Formula, Symmetry, System, Method, Remark, Result, experiment
rock-salt zirconium(III) nitride, Fm-3m, -, LDA, without LO-TO splitting, maximum zone-center phonon frequency (no LO-TO splitting) 517 1/cm, -
MnHgSSe, P3m1, at 2 GPa, PBE, doubtful, electronic density of states near the Fermi level (within about 0.2 eV) 0.051 states/eV per atom; spin polarisation near the Fermi level 25.65 %, -
manganese orthotitanate, Fd-3m, on the lattice of Fe2TiO4, PBEsol, -, mean nearest-neighbour (NN) spacing 1.911 angstrom; mean distance between the manganese site and the 6 closest atoms 2.088 angstrom, -
LiI, Fm-3m, -, LDA, -, cell volume per atom 24.4 Å3/atom, volume = 27.00 Å³/atom (diffraction)
beta-AlGaO3, -, -, r2SCAN, doubtful: it includes the strain energy of another functional's geometry, formation energy per atom -2.72 eV per atom, -
ordered Ga0.5Al1.5O3, R3, +1% uniaxial strain along [11-20], PBEsol, -, ⟨ε⊥⟩ -0.250 %, -
Ruddlesden-Popper Sr3Fe2O6, I4/mmm, -, PBE+U, -, formation energy per atom -2.55 eV per atom, formation enthalpy = -684.6 kcal/mol (298 K)
bct indium metal, -, at 3 GPa, WC, -, cell volume per atom 24.3 Å3/atom, In (I4/mmm) at ambient pressure: volume = 25.49 Å³/atom (diffraction)
ZrTiN2I2, Pmm2, -0.8% uniaxial strain along [100], PBE+D3(BJ), -, longest I bond length in the first coordination shell 3.146 angstrom; ⟨ε⊥⟩ 0.205 %, -
Hf3Si3N8, R3, -, r²SCAN+rVV10, -, calculated bandgap energy 3.21 eV, -
Ti2AuCuSi4, P-4m2, -, PET-MAD-S 1.6 (machine-learned potential), -, GH 69.95 GPa; Hill-averaged Young's modulus 175.2 GPa; elastic constant C11 202.5 GPa; elastic constant C12 116.0 GPa; elastic constant C13 72.24 GPa; elastic constant C33 157.0 GPa, -
MgZn2Te3, Imm2, +1% biaxial strain in the (001) plane, PBEsol, -, frequency of the lowest Γ-point optical mode (negative values denote imaginary frequencies) 50.05 1/cm, -
α-quartz silicon(IV) oxide, P3121, +2.25% biaxial strain in the (0001) plane, HSE06@PBE, -, calculated lowest direct band-gap energy E_dir 7.865 eV, "unstrained SiO2 (P42/mnm): optical gap = 8.75 eV (single crystal, 290 K, optical absorption threshold)"
Ge2VSbS5, P3m1, -, HSE03, -, maximum local spin moment 1.970 μB, -
TaW3S8, Pmm2, -1% biaxial strain in the (010) plane, r²SCAN+D3(BJ), -, electronic density of states near the Fermi level (within about 0.4 eV) 0.237 states/eV per atom; strain energy 3.568 meV/atom; mean biaxial stress (tension positive) -3.088 GPa, -
Hf2Mo2CN3, R-3m, -, r2SCAN, -, ρ_calc 11.36 g/cm^3; mean nearest-neighbour (NN) spacing 2.207 angstrom; cell length a 3.164 angstrom; cell parameter along the c axis 30.48 angstrom; mean distance between the molybdenum site and the 6 closest atoms 2.204 angstrom, -
Ta2MoReS8, Cm, +1.2% biaxial strain in the (100) plane, PBE+D3(BJ), -, calculated bandgap energy 0.00 eV, -
VSn2S5Se, P3m1, "-2.4% uniaxial strain along [1-100], other dimensions held", rev-vdW-DF2, -, net magnetization 0.11 μ_B/atom, -
monoclinic tungstia, P21/c, -, PBEsol, doubtful, harmonic mean of the directional hole effective masses 1.857 m0, -
Sn2Ge2SSe3, Pm, -2% biaxial strain in the (001) plane, vdW-DF-cx, -, calculated bandgap energy 0.30 eV, -
Al4N3F3, C2, -1% biaxial strain in the (001) plane, r2SCAN, -, electron band mass 0.39 m0, -
Pb3ZrTi2O9, Cmmm, at 2 GPa, r2SCAN, -, electron band mass 0.75 m0, -
ordered Hf0.25Ti0.75O2, C222, "+4.5% biaxial strain in the (010) plane, other dimensions held", GFN1-xTB (tight binding), -, strain energy 38.06 meV/atom; mean biaxial stress (tension positive) 11.03 GPa, -
Mg3Zn5O8, C2, -, vdW-DF2, -, cell volume per atom 13.5 Å3/atom, -